Calculated properties

optB86b-vdW run on InCuHfSe3 [Cmcm] finished: computed smallest direct gap = 0.263 eV
GGA-PBEsol run on tetragonal CsRb2KS2 [P-4m2], +3.6% uniaxial strain along [100] finished: lowest optical phonon at the zone centre (negative if imaginary) = 43.75 cm⁻¹, mean electronic relative permittivity = 3.344, long-wavelength refractive index (mean over directions) = 1.829
PET-OMAD-S (machine-learned potential) run on SrGeSe2 [Cm] finished: energy of formation = -1.12 eV per atom
GGA-PBEsol run on monoclinic Sr4Sb3AsH4 [Cm] finished: energy of formation = -0.61 eV per atom
optB88-vdW run on tetragonal BaMgAl3 [I-4m2] finished: elastic constant C33 = 83.16 GPa, elastic constant C44 = 43.30 GPa, Poisson's ratio (Hill average) = 0.197, longitudinal speed of sound in a polycrystal = 5.323 km/s, transverse speed of sound in a polycrystal = 3.271 km/s, elastic Debye temperature = 364.9 K
PET-OMat-S (machine-learned potential) run on rhombohedral In4Ga3P3As4 [R3m], +3% uniaxial strain along [0001] finished: energy relative to the unstrained cell = 7.413 meV/atom, uniaxial stress, positive in tension = 3.060 GPa
SCAN+rVV10 run on tetragonal Ag2AlSn [P4/mmm] finished: energy of formation = 0.08 eV per atom
revTPSS run on Na3AgTe [P63/m] (remark: doubtful) finished: density of states within about 0.2 eV of the Fermi level = 0.208 states/eV per atom
DFT-LDA run on orthorhombic PbO (lead(II) oxide) [Pnma], at 1 GPa finished: volume = 17.3 Å³ per atom [measured: PbO (P4/nmm) at ambient pressure: volume = 19.83 Å³/atom (295 K, diffraction)]
HSE run on orthorhombic CsCu2F3 [Immm] (remark: without LO-TO splitting) finished: top optical phonon = 468 cm⁻¹
DFT-LDA run on cubic BaSrSi [F-43m] finished: bulk modulus = 27 GPa
HSE run on tetragonal Nb3Mo2Co [P4/mmm] finished: elastic constant C33 = 404.6 GPa, elastic constant C44 = 24.11 GPa, Poisson's ratio (Hill average) = 0.386, longitudinal speed of sound in a polycrystal = 5.641 km/s, transverse speed of sound in a polycrystal = 2.435 km/s, elastic Debye temperature = 327.1 K
r²SCAN run on orthorhombic PtAu5 [Cmmm] (remark: without LO-TO splitting) finished: top optical phonon = 150 cm⁻¹
GGA-PBEsol run on monoclinic ZnCdSn3O8 [Cm], +0.5% uniaxial strain along [010] (remark: doubtful) finished: mean electronic relative permittivity = 4.471, long-wavelength refractive index (mean over directions) = 2.115
HSE run on RuRh2In [Fm-3m] (remark: doubtful: the cell is unstable against strain in DFT) finished: longitudinal speed of sound in a polycrystal = 5.016 km/s, transverse speed of sound in a polycrystal = 2.531 km/s, elastic Debye temperature = 336.5 K
BEEF-vdW run on trigonal NiPTe [P3m1] finished: density of states within about 0.4 eV of the Fermi level = 0.478 states/eV per atom
GGA-PBEsol run on tetragonal Ca2ZnSnN [P4/mmm] finished: volume = 19.9 Å³ per atom
r2SCAN0+SOC run on rhombohedral InGa3As2Sb2 [R3m], -3% biaxial strain in the (11-20) plane finished: mean in-plane stress, positive in tension = -4.311 GPa
DFT-LDA run on tetragonal Zr2SiGeO8 [I-4] finished: volume = 9.8 Å³ per atom
EV93 run on trigonal CsAgHfF6 [P312] finished: mean electron mass = 0.68 electron masses
GGA-PBEsol run on TaTi4C5 [I4/m] finished: volume = 10.1 Å³ per atom
optB86b-vdW run on orthorhombic Lu2Zn2Al4SiGe [Amm2] finished: volume = 17.9 Å³ per atom
r2SCAN+rVV10 run on orthorhombic Ti2Rh2Co3Ni [Fmmm] finished: density of states within about 0.4 eV of the Fermi level = 0.998 states/eV per atom, energy of mixing from TiRhCo2 and TiRhNi2 in the P4/mmm structure = 6.92 meV/atom
HSE03 run on VRu2Zn [P4/mmm], -1.5% uniaxial strain along [110] finished: lowest optical phonon at the zone centre (negative if imaginary) = 87.59 cm⁻¹
GGA-PBEsol run on tetragonal Mg2GeSiP4 [I-4] finished: hole mass (harmonic mean over directions) = 0.335 m_e, shear modulus (Hill average) = 30.96 GPa, Young's modulus (Hill average) = 81.20 GPa, elastic constant C11 = 114.0 GPa, elastic constant C12 = 52.53 GPa
PET-OMAD-S (machine-learned potential) run on half-Heusler TiPdSn [F-43m] (remark: without LO-TO splitting) finished: top optical phonon = 216 cm⁻¹
HISS run on stannite copper zinc germanium selenide [I-42m], +1% biaxial strain in the (001) plane finished: computed smallest direct gap = 1.376 eV, energy relative to the unstrained cell = 1.185 meV/atom, mean in-plane stress, positive in tension = 0.867 GPa [measured: unstrained Cu2ZnGeSe4 (I-4): band gap = 1.38 eV (powder, diffuse reflectance)]
WC run on tetragonal LuZrTi4Co6 [I4/mmm] finished: density of states within about 0.4 eV of the Fermi level = 1.027 states/eV per atom, spin polarisation near the Fermi level = 3.33 %, largest spin moment on one atom = 0.769 μB
vdW-DF3-opt2 run on tetragonal Pt2AlGa [P4/mmm] finished: computed band gap = 0.00 eV
GGA-PBEsol run on trigonal BaCaAu2Ag2 [P-3m1] finished: density of states within about 0.2 eV of the Fermi level = 0.301 states/eV per atom, shear modulus (Hill average) = 19.40 GPa, Young's modulus (Hill average) = 52.09 GPa, elastic constant C11 = 102.7 GPa, elastic constant C12 = 70.67 GPa, elastic constant C13 = 28.90 GPa
GGA-PBEsol run on rhombohedral GaCuOS [R-3m] finished: lowest optical phonon at the zone centre (negative if imaginary) = -46.91 cm⁻¹
r²SCAN run on hexagonal Y2Ni2Te [P-6m2], -1% biaxial strain in the (0001) plane (remark: without LO-TO splitting) finished: top optical phonon = 256 cm⁻¹